NaAlSe2 [I4/mcm, #140] | GGA-PBE | computed band gap 2.14 eV
Ba5Ta4O15 [P-3m1, #164] | DD-r2SCANH with spin-orbit coupling | computed band gap 5.31 eV [measured: optical gap = 4.06 eV (undoped)]
Ba2BeWO6 [Fm-3m, #225] | r2SCAN meta-GGA | computed band gap 3.16 eV
Ca2AlAsS2 [R3m, #160], start: r²SCAN | GW (G₀W₀@r2SCAN) | computed band gap 2.67 eV
ScTaPd2Sn2 [I-42d, #122] | r2SCAN meta-GGA | computed band gap 0.72 eV
CsH7 [P213, #198], start: HSE06 | GW (G₀W₀@HSE06) | computed band gap 6.46 eV
BaZr2N3I [P4/nmm] | r2SCAN+rVV10 | computed band gap 0.00 eV
PbSeBr6 [R-3] | HSE06 hybrid DFT | computed band gap 1.73 eV
NaLi2VO4 [I-42m, #121] | r2SCAN meta-GGA | computed band gap 4.19 eV
LaBiCo2O6 [P4mm, #99] | r2SCAN+U | computed band gap 1.52 eV
lithium zinc thiophosphate (LiZnPS4) [I-4, #82] | r2SCANh | computed band gap 3.79 eV [measured: band gap = 3.38 eV (powder, optical gap)]
Pb2InBr5 [I4/mcm, #140] | DD-RSH-CAM with spin-orbit coupling | computed band gap 3.13 eV
niobium(IV) iodide (NbI4) [C2/m, #12] | HSE06 hybrid DFT | computed band gap 0.98 eV
YThPSe3 [P21/m, #11] | HSE06 hybrid DFT | computed band gap 0.00 eV
Eu3BrCl5 [P3m1, #156] | r2SCAN meta-GGA | computed band gap 1.38 eV
GaMoO3 [R32, #155] | r2SCAN+U | computed band gap 2.68 eV